Computed values

At the DFT-PBEsol level, Cd2FeHgTe4 (Pmm2) (+1.5% uniaxial strain along [010]) shows a volume per atom of 32.0 Å³ per atom. At the PET-MAD-S 1.6+D3(BJ) (machine-learned potential) level, Sn4Se5S3 (Pm) shows a volume per atom of 25.0 Å³ per atom. According to SevenNet-0 (machine-learned potential), hexagonal Ti₂InN (P6₃/mmc) has a volume per atom of 14.6 Å³ per atom. At the DFT-PBEsol level, tetragonal ordered Cd₀.₂₅Zn₀.₇₅O (P4̄m2) ((001)-plane biaxial strain: -1.5%) shows a volume per atom of 12.7 Å³ per atom. At the DFT (LDA) level, monoclinic GeH₂Br₂ (C2/c) shows a volume per atom of 19.5 Å³ per atom. At the DFT-PBEsol level, orthorhombic BaCd₂Al (Cmcm) shows a volume per atom of 26.4 Å³ per atom. At the DFT (LDA) level, CaMgNiGa2 (P4/mmm) (at 1.5 GPa) shows a volume per atom of 18.6 Å³ per atom. According to rev-vdW-DF2, trigonal PtSn₂V₂S₁₀ (P3̄m1) has a volume per atom of 20.0 Å³ per atom. According to DFT-PBEsol, tetragonal Zn₂InSb₂ (I4/mmm) ((110)-plane biaxial strain: +1.2%) has a volume per atom of 23.9 Å³ per atom. At the DFT-PBEsol level, orthorhombic Cs₂TiI₃Cl₃ (Fmm2) shows a volume per atom of 36.1 Å³ per atom. At the DFT-r2SCAN level, rock salt YN (Fm3̄m) ((110)-plane biaxial strain: +0.8%) shows a volume per atom of 14.9 Å³ per atom. In the lab, unstrained YN (Fm-3m) shows a volume of 14.50 Å³/atom (diffraction). At the DFT-HSE06 level, orthorhombic TiIr₂ (Pnma) shows a volume per atom of 14.4 Å³ per atom. According to DFT-PBEsol, hexagonal Mn₂Fe₉Co (P6̄m2) (uniaxial strain ε = -3% along [0001]) has a volume per atom of 9.7 Å³ per atom. According to HISS, CoB (I41/amd) has a volume per atom of 7.4 Å³ per atom. In experiments on CoB (Pnma), the volume is 7.86 Å³/atom (diffraction). According to DFT-r2SCAN, Ga5AsSb4 (I-4) has a volume per atom of 27.5 Å³ per atom. According to DFT-PBEsol, tetragonal MgGeAs₂ (I4̄2d) (at p = 0.5 GPa) has a volume per atom of 24.4 Å³ per atom.